Computed values

Formula, Space group, Case, Functional, Remark, Result, lab value
CoCu2, I4/mmm, -, DFT-PBEsol, -, E_form 0.1 eV atom⁻¹, -
Cs4Si2AsP3, Cm, -, PBE+D3(BJ), doubtful: it includes the strain energy of another functional's geometry, energy relative to the composition-weighted average of Cs2SiP2 and Cs2SiAs2 in their Ibam forms 1.228 meV atom⁻¹, -
M'-DyTaO4, -, -, DFT-r2SCAN, not the ground state, theoretical band gap Eg 1.4 eV, -
PtPdNi2Ge4, Pm, -, DFT (LDA), doubtful: it includes the strain energy of another functional's geometry, E_form -0.4 eV atom⁻¹, -
wurtzite CdTe, P63mc, "(11-20) surface, 9.2 Å film", r2SCAN+D4, -, E_vac − E_VBM 5.6 eV, "CdTe (phase not stated): ionisation energy 5.78 eV (p-type, quoted as hole affinity)"
Mo4Se3STe4, -, 2D sheet, rSCAN, doubtful, electron affinity (EA) 4.4 eV, -
Ga2InP3, P3m1, "Ge substituting for Ga (Ge_Ga) (site 1 of 2), 1 in 8", DFT (LDA), doubtful, M_tot per cell 0.000 μB; maximum spin magnetic moment on a single atom 0.000 μB, -
ordered GaP0.5Sb0.5, Pm, -, DFT-PBEsol, -, E_form -0.2 eV atom⁻¹, -
ordered AlP0.4As0.6, Imm2, "(100) face, 7.9 Å film", DFT-r2SCAN, -, E_vac − E_VBM 5.8 eV, -
WMoS2Se2, Pm, "2D sheet, 1 layer", rev-vdW-DF2, -, E_form -0.7 eV atom⁻¹, -
TaN, P-3m1, "neutral missing Ta atom (v_Ta), 36-atom cell, N-rich", DFT-r2SCAN, -, defect formation energy 0.1 eV, -
As2SSeBr2, P21/m, -, r2SCAN+D3(BJ)-ATM, -, mean atomic volume 25 Å³ per atom, -
TiAgAl2, P4/mmm, "(110) face, 6.1 Å film", DFT-PBE, -, D(E) averaged from about 0.2 eV below to about 0.2 eV above EF 0.900 states/eV per atom, -
Ge2SiN4, I-42d, "neutral Ge-on-Si antisite defect (Ge_Si), 28-atom cell, from the pure elements", PBEsol+D3, doubtful: it includes the strain energy of another functional's geometry, defect formation energy 2.5 eV, -
CdCaAsCl, P-6m2, "(11-20) face, 4.7 Å film", DFT-PBE, -, E_vac − E_VBM 4.7 eV, -
eta-AuSn4, Ccce, "(001) face, 13.0 Å film", DFT-r2SCAN, -, theoretical band gap Eg 0.0 eV, -
ScAl3N4, Pm-3m, -, DFT-PBEsol, -, density 4.108 g/cm^3; mean distance to the closest neighbouring atom 2.095 Å; unit-cell edge length a 4.190 Å; average distance between Sc and its 6 nearest neighbours 2.095 Å; average distance between Al and its 6 nearest neighbours 2.095 Å, -
VNbCN, P3m1, "(11-20) face, 7.3 Å film", DFT-PBE, -, specific surface energy 2.5 J/m^2, -
MoW2O9, Cmmm, -, DFT-r2SCAN, -, Debye temperature from elastic constants 616.3 K, -
TiSi, Cmmm, "(010) surface, 10.3 Å film", DFT (LDA), doubtful: it includes the strain energy of another functional's geometry, specific surface energy 1.5 J/m^2, -
Sr2HfTiO6, I4/m, -, DFT-PBE, doubtful, directionally averaged hole effective mass (harmonic mean) 1.822 m_0, -
CoFe, R-3m, "(11-20) surface, 6.2 Å film", DFT-PBEsol, -, specific surface energy 2.8 J/m^2, -
Pt3S2Se4, P3m1, "neutral Pt vacancy (site 3 of 3), 36-atom cell", SCAN, -, D(E) averaged from about 0.4 eV below to about 0.4 eV above EF 0.328 states/eV per atom, -
HfCoGa, P-62m, "(10-10) face, 6.0 Å film", DFT-PBEsol, -, vacuum work function 3.9 eV, -
TiS2, P-3m1, "2D sheet, 3 layers", DFT (LDA), -, vacuum work function 6.1 eV, -
ordered Ge0.5Si0.5O2, P-421m, "(100) face, 8.6 Å film", HSE06@PBE, -, theoretical minimum direct band gap 4.794 eV, -
α-GeSe, Pnma, "sheet, 3 layers", DFT-HSE06, -, electron affinity (EA) 3.5 eV, GeSe (Pnma): electron affinity 4.27 eV (ionisation energy less the band gap)
GaP, R-3m, "neutral P-on-Ga antisite defect (P_Ga), under +0.75% of biaxial strain in the (0001) plane, 28-atom cell", PW91, -, theoretical maximum bandgap in the neighbourhood of the Fermi energy 0.458 eV; theoretical HOMO-LUMO gap 0.181 eV, undoped GaP (F-43m): band gap 2.2 eV (surface-barrier photoresponse)
BiSbSeTe2, C2/m, "2D sheet, 1 layer", PBE+D3(BJ), -, electron affinity (EA) 4.3 eV, -
WSSe, P-3m1, "2D sheet, 4 layers", HSE06@PBE, -, E_vac − E_VBM 5.9 eV, -
ordered Zr0.5Ti0.5Si, Pmn21, "(100) face, 5.5 Å film", DFT-PBE, doubtful: it includes the strain energy of another functional's geometry, specific surface energy 1.8 J/m^2, -
GeSb2S2Te2, R3m, "neutral missing Sb atom (v_Sb) (site 1 of 2), 28-atom cell", rVV10, doubtful, M_tot per cell 0.225 μB; maximum spin magnetic moment on a single atom 0.035 μB, -